First-principles data

Calculations on Ni₃Rh₅ [Cmmm, orthorhombic] with PBEsol yield a crystallographic density D_x of 11.48 g/cm3, an energy relative to competing phases of 62 meV/atom and a DOS at E_F of 1.65 per eV per atom. In the lab, B4C (R-3m) shows a shear modulus of 200 GPa (ceramic, average over several tests, plate impact tests) and a Young's modulus of 450 GPa. Calculations on B₄C [Cm, monoclinic] with r2SCAN+rVV10 yield a rigidity modulus of 212 GPa and an E-modulus of 494 GPa. Experimentally, AgGa0.5In0.5Te2 (alloy, I-42d) has a band gap of 1.14 eV (film, optical absorption). With HSE06, we obtain for Ag2InGaTe4 [I-4] a theoretical electronic band gap of 1.12 eV. Experiment gives CdSe2O5 (phase not stated) a formation enthalpy of -828 kJ/mol (298.15 K). Calculations on CdSe2O5 [C2/c] with HSE06 yield a ΔH_f of -0.88 eV atom⁻¹. Calculations on CuCo₄InS₈ [F4̄3m, cubic] with HSE06 yield a theoretical electronic band gap of 1.48 eV. With PBEsol, we obtain for TaCoB₂ [Pnma, orthorhombic] a ΔH_f of -0.71 eV atom⁻¹. Calculations on Sc₂CO [R3̄m, rhombohedral] with r2SCAN yield an atomic volume of 12.0 Å³/atom. Calculations on Li₃YIn₄ [Fmm2, orthorhombic] with r2SCAN yield a ΔH_f of -0.42 eV atom⁻¹. Calculations on stannite Cu₂ZnGeS₄ with HSE06 (remark: without LO-TO splitting) yield a highest optical phonon frequency at Γ of 388 cm-1. With r2SCAN, we obtain for Ba3ZnGa [Amm2] (spin-orbit: if heavy) a logarithmic average phonon frequency ω_log in r2SCAN, including any spin-orbit correction of 6.2 meV, a r2SCAN London penetration depth λ_L in the clean limit, including any SOC correction of 116 nm, a clean-limit coherence length (r2SCAN, with any SOC correction) of 1278 nm and a λ⟨ω²⟩ (r2SCAN, with any SOC correction) of 33 meV². Calculations on MgIn₂Bi [P4/mmm, tetragonal] with r2SCAN+rVV10 yield a ΔH_f of -0.04 eV atom⁻¹. Calculations on La₃Sb₃N [C2/m, monoclinic] with r2SCAN+rVV10 yield a net magnetic moment μ of 0.00 μB/atom. Calculations on Sr₃Y₂Ge₃O₁₂ [Ia3̄d, cubic] with an independent-particle absorption spectrum (r2SCAN, shifted to HSE06's gap) yield a theoretical optical absorption edge minus bandgap of 0.21 eV, a birefringence Δn at 589 nm of 0.000 and a n(589 nm) of 1.80. With HSE06, with r2SCAN's spin-orbit correction, we obtain for Hg₃HfTe₂Cl₆ [P2₁/c, monoclinic] a theoretical photodiode band gap of 3.80 eV. Calculations on Sc₃OsC₄ [Immm, orthorhombic] with r2SCAN yield a rigidity modulus of 128 GPa and an E-modulus of 318 GPa. With optB86b-vdW, we obtain for CaAg₂(CO₃)₂ [P1̄, triclinic] a net magnetic moment μ of 0.00 μB/atom. Calculations on TlBr₂ [Pnna, orthorhombic] with HSE06+D3 yield a ΔH_f of -0.69 eV atom⁻¹. Calculations on Ge4SeS3 [P-1] (temperature: 600, bands: hse06, doping: 19) with Boltzmann transport at a constant relaxation time (r2SCAN's bands fitted to HSE06's, with spin-orbit coupling) yield a Seebeck coefficient at 600 K and an electron concentration of 10¹⁹ cm⁻³ in the constant relaxation time approximation of -462 μV K⁻¹, a conductivity mass of electrons (n = 10¹⁹ cm⁻³, T = 600 K) of 0.44 m0, a complexity factor at 600 K under 10¹⁹ cm⁻³ electron doping of 8.4, a maximum n-type power factor at 600 K (τ = 10 fs) of 59.7 μW/(cm K²), a peak thermoelectric power factor (PF) for electrons along the most favorable axis at 600 K with a constant relaxation time of 10 fs of 91.7 μW/(cm K²) and an n-type PF_best/PF_worst at 600 K and the optimal doping for the best axis of 2.7. With r2SCAN, we obtain for CdZn₄Te₅ [I4̄, tetragonal] (temperature: 300) a lattice contribution to the thermal conductivity at 300 K, maximized over direction (Boltzmann equation, r2SCAN functional) of 8.30 W/m-K, an isotropic average of the lattice thermal conductivity tensor at 300 K without isotopic disorder (phonon Boltzmann equation, r2SCAN meta-GGA) of 8.25 W/m-K, a fractional four-phonon contribution to the inverse lifetime of heat-carrying phonons at 300 K from Boltzmann transport theory at the r2SCAN level of 16.3 %, a Λ_50 at 300 K (phonon BTE, r2SCAN) of 195.0 nm, a κ_lat along the a axis at 300 K from the phonon Boltzmann equation in r2SCAN of 8.30 W/m-K and a phonon thermal conductivity along b at 300 K from r²SCAN Boltzmann transport calculations of 8.30 W/m-K. Calculations on orthorhombic LiO₂ with r2SCAN yield a largest site-resolved magnetic moment of 0.27 μB, a saturation magnetization of 0.00 T and a lowest energy among non-FM spin configurations, referenced to FM of -19 meV per magnetic atom. Calculations on Ba₃Au₄Sn₄ [Immm, orthorhombic] with r2SCAN yield a net magnetic moment μ of 0.00 μB/atom. Calculations on PrGaO3 [Pnma] with r2SCAN (remark: 4f moments left out) yield a net magnetic moment μ of 0.00 μB/atom. With AMSET without the carriers' screening of phonons (r2SCAN's bands fitted to HSE06's, with spin-orbit coupling), we obtain for beta-InSe [P63/mmc] a ratio of POP to total scattering rate for electrons in the pristine crystal at T = 600 K of 96 %, a ratio of the maximum n-type power factor along the best axis to the worst-axis power factor at the same carrier concentration (AMSET, 600 K) of 1.3, a peak n-type thermoelectric power factor S²σ at 600 K along the most favorable axis, from AMSET of 6.4 μW/(cm K²), an electron conductivity σ_n at 600 K (10¹⁹ electrons/cm³, AMSET) of 251 S/cm and an AMSET-calculated mobility at 600 K for an electron concentration of 10¹⁹ cm⁻³ of 157 cm2/V·s. With r2SCAN, we obtain for the CuPt-ordered GaAlAs₂(101̄1) surface (remark: may be polar) a surface energy γ of 1.00 J/m2.